Calculated properties

[DFT (r2SCAN)] TiAlN2(11-20) surface in P3m1, 4.7 Å film: work function Φ = 3.0 eV
[DFT-PBE] In6Al, (100)-cut slab, about 12 Å thick, with Cd for the outermost In: work function Φ = 3.9 eV
[PBE+D3(BJ)] TiVTe4 in P2/m, two-dimensional structure, 1 layer: work function Φ = 4.7 eV
[PBE+rVV10L] Ga(010) surface in Cmce, 7.7 Å film: work function Φ = 4.3 eV [expt.: Ga (Cmce): work function 4.2 eV]
[DFT (LDA)] MoVS4 in Pmma, two-dimensional structure, 1 layer: work function Φ = 6.1 eV
[DFT-PBEsol] D019 Ni3Sn(0001) surface, 10.5 Å film: work function Φ = 4.8 eV
[DFT-PBEsol] CsZrBr3(10-10) surface in P63/mmc, 20.7 Å film: work function Φ = 2.7 eV
[DFT-PBE] TiSi(010) surface in Cmmm, 4.2 Å film: work function Φ = 3.7 eV
[DFT (LDA)] GaSe(10-10) surface in P63/mmc, 13.1 Å film: work function Φ = 5.1 eV [expt.: GaSe (P-6m2): work function 5.2 eV (ultraviolet photoemission in ultrahigh vacuum)]
[DFT (r2SCAN)] Pb, (0001)-cut slab, about 15 Å thick: work function Φ = 3.8 eV
[DFT-PBEsol] CoPd in P-6m2, (11-20) surface, 6.6 Å film: work function Φ = 4.7 eV
[DFT-PBEsol] monoclinic CoGe(100) surface, 11.4 Å film: work function Φ = 4.6 eV
[PW91] WMo in Cmmm, (100) surface, 9.4 Å film: work function Φ = 3.5 eV
[DFT (r2SCAN)] HfMoCN(11-20) surface in P3m1, 7.5 Å film: work function Φ = 4.1 eV
[PBE+D3(BJ)] 3R-NbSe2 in R3m, two-dimensional structure, 1 layer: work function Φ = 5.5 eV [expt.: NbSe2 (P63/mmc): work function 5.9 eV]
[DFT (LDA)] NiSe in P4/nmm, two-dimensional structure, 3 layers: work function Φ = 5.1 eV